Computed values

According to DFT (PBEsol), ordered In0.6Ga0.4P0.6As0.4 (space group R3m) (under 3 GPa pressure) (remark: without LO-TO splitting) has a maximum zone-center phonon frequency (no LO-TO splitting) of 352 1/cm.
As measured, Si0.5Ge0.5 (diamond-type random alloy, Fd-3m) has a highest zone-centre phonon of 490 cm⁻¹ (film, 300 K, Raman scattering). According to Tersoff (force field), ordered Si0.5Ge0.5 (space group Amm2) ((100)-plane biaxial strain: +1.2%) (remark: without LO-TO splitting) has a maximum zone-center phonon frequency (no LO-TO splitting) of 483 1/cm.
According to PET-OMat-S (machine-learned potential), Ag4AuNiSn2 (space group P-4m2) (remark: without LO-TO splitting) has a maximum zone-center phonon frequency (no LO-TO splitting) of 145 1/cm.
According to SevenNet-l3i5 (machine-learned potential), Al4 Ni2 Ta3 (space group C222) (remark: without LO-TO splitting) has a maximum zone-center phonon frequency (no LO-TO splitting) of 327 1/cm.
According to r2SCAN meta-GGA, CuInSSe (space group Pmm2) (remark: without LO-TO splitting) has a maximum zone-center phonon frequency (no LO-TO splitting) of 282 1/cm.
According to SevenNet-l3i5 (machine-learned potential), ordered Au2Sb0.75As0.25 (space group P4mm) (remark: without LO-TO splitting) has a maximum zone-center phonon frequency (no LO-TO splitting) of 123 1/cm.
According to PBE+D3(BJ), ordered Al0.5Ga0.5N (space group P4/mmm) (+0.5% [110] uniaxial strain) (remark: without LO-TO splitting) has a maximum zone-center phonon frequency (no LO-TO splitting) of 651 1/cm.
According to PET-OMAD-S (machine-learned potential), Al2 Sn1 (space group Pnnm) (remark: doubtful: it relaxed to a cell whose proportions differ from the given one's by over 8%; without LO-TO splitting) has a maximum zone-center phonon frequency (no LO-TO splitting) of 314 1/cm.
According to MACE-MPA-0 (machine-learned potential), Nb1 O6 Pb2 Ti1 (space group P4/mmm) (remark: without LO-TO splitting) has a maximum zone-center phonon frequency (no LO-TO splitting) of 455 1/cm.
According to DFT (PBE), CrMoN2 (space group Pmm2) (remark: without LO-TO splitting) has a maximum zone-center phonon frequency (no LO-TO splitting) of 625 1/cm.
According to DFT (PBE), TiMo (space group Cmmm) (-0.8% uniaxial strain along [010]) (remark: without LO-TO splitting) has a maximum zone-center phonon frequency (no LO-TO splitting) of 229 1/cm.
At the DFT (PBEsol) level, Cd2SSe (space group P3m1) (at 1 GPa) (remark: without LO-TO splitting) shows a maximum zone-center phonon frequency (no LO-TO splitting) of 270 1/cm.